DFT results

Q: What does DFT-r2SCAN give for the (0001) surface plane of NpCl3 (P63/m) (6.3 Å thin film) (remark: doubtful)?
A: The calculated band gap Eg is 1.5 eV.

Q: What does DFT-HSE06 give for the (110) surface plane of Ga4Rh5Fe (P4/mmm) (6.3 Å thin film)?
A: The calculated band gap Eg is 0.0 eV.

Task: estimate the DFT (LDA) result for the (100) surface of Ti4MoIr3 (I4/mmm) (6.6 Å film).
Answer: calculated band gap Eg 0.0 eV

Q: What does DFT-PBEsol give for a (110)-oriented film of AgBSe2 (thickness: approx. 8 Å, indexing: ordered cell, substitution: Te for outermost Se)?
A: The calculated band gap Eg is 1.3 eV.

Task: estimate the rev-vdW-DF2 result for the (100) surface of Pt2GeBi (Pbcm) (7.8 Å film).
Answer: calculated band gap Eg 0.0 eV

Q: What does PBEsol+D3(BJ) give for a sheet of ZnSbI (Cmcm) (2 layers)?
A: The calculated band gap Eg is 0.6 eV.

Q: What does DFT-HSE06 give for the (11-20) surface of InAu2Sb (P-6m2) (6.5 Å film)?
A: The calculated band gap Eg is 0.0 eV.

Q: What does DFT-PBEsol give for Sc8SnSiGe2S4 (C2/m)?
A: The calculated band gap Eg is 0.0 eV.

Task: estimate the HSEsol result for the (10-10) surface of LuRe2 (P63/mmc) (4.6 Å film).
Answer: calculated band gap Eg 0.0 eV

Q: What does DFT-HSE06 give for the (100) surface plane of Y4CS3 (I4/mmm) (10.8 Å thin film)?
A: The calculated band gap Eg is 0.0 eV.

Task: estimate the HISS result for the (010) surface plane of Hg2CdSe3 (Cc) (13.0 Å thin film).
Answer: calculated band gap Eg 1.5 eV

Q: What does DFT-HSE06 give for the (110) surface plane of triclinic WCuO4 (6.9 Å thin film) (remark: not the ground state)?
A: The calculated band gap Eg is 2.8 eV.
As measured, bulk WCuO4 (triclinic, wolframite-related, P-1) has a band gap of 2.3 eV (300 K, optical absorption).

Q: What does DFT-HSE06 give for the (110) surface plane of Pt2NbMg (P4/mmm) (10.1 Å thin film)?
A: The calculated band gap Eg is 0.0 eV.

Q: What does DFT-HSE06 give for Fe2ThGe2 (I4/mmm)?
A: The calculated band gap Eg is 0.0 eV.

Q: What does DFT-HSE06 give for SnCa3 (P63/mmc)?
A: The calculated band gap Eg is 0.0 eV.

Q: What does DFT-HSE06 give for VW2CN2 (P-6m2)?
A: The calculated band gap Eg is 0.0 eV.

Q: What does HISS give for the (010) surface plane of PdV5 (C2/m) (9.1 Å thin film)?
A: The calculated band gap Eg is 0.0 eV.

Task: estimate the mBEEF result for the (110) surface plane of BiAsSe (Pnma) (3.5 Å thin film).
Answer: calculated band gap Eg 0.6 eV

Task: estimate the DFT-HSE06 result for the (110) surface plane of BiPdMg2 (P4/mmm) (9.3 Å thin film).
Answer: calculated band gap Eg 0.0 eV

Task: estimate the DFT-PBEsol result for CaLi4P2 (C2/m).
Answer: calculated band gap Eg 1.0 eV

Task: estimate the optB88-vdW result for the (010) surface of Ti2TaMo6 (C2/m) (13.2 Å film).
Answer: calculated band gap Eg 0.0 eV

Q: What does HISS+SOC give for a (110)-oriented film of InZnHf2 (ca. 8 Å thick)?
A: The calculated band gap Eg is 0.0 eV.

Q: What does DFT-r2SCAN give for a (001) film of Ag4SnSe5 (about 8 Å thick, with Zr for the outermost Sn)?
A: The calculated band gap Eg is 0.0 eV.

Task: estimate the HSE03 result for the (010) surface of SrCaZnP2 (Cmc21) (8.0 Å film).
Answer: calculated band gap Eg 1.0 eV

Task: estimate the DD-PBE0 result for antifluorite Be2C.
Answer: calculated band gap Eg 2.0 eV

Q: What does sX-LDA give for the (100) surface plane of CsPO2H2 (Pnma) (12.7 Å thin film)?
A: The calculated band gap Eg is 5.9 eV.

Task: estimate the MN15-L result for Ge5Sb3 (Pm-3m).
Answer: calculated band gap Eg 0.0 eV

Task: estimate the DFT-PBEsol result for the (010) surface plane of Al3CuCoRh (Amm2) (4.1 Å thin film).
Answer: calculated band gap Eg 0.0 eV

Task: estimate the HSEsol result for the (10-10) surface of CaCu2Ge (P63/mmc) (10.7 Å film).
Answer: calculated band gap Eg 0.0 eV

Task: estimate the DFT-HSE06 result for the (001) surface plane of W2Ti (I4/mmm) (4.7 Å thin film).
Answer: calculated band gap Eg 0.0 eV

Task: estimate the HISS result for Sn4ZnNi2 (C2/m).
Answer: calculated band gap Eg 0.0 eV

Task: estimate the DFT-PBEsol result for the (100) surface plane of Ti2HfSiO8 (Cmm2) (9.6 Å thin film).
Answer: calculated band gap Eg 1.3 eV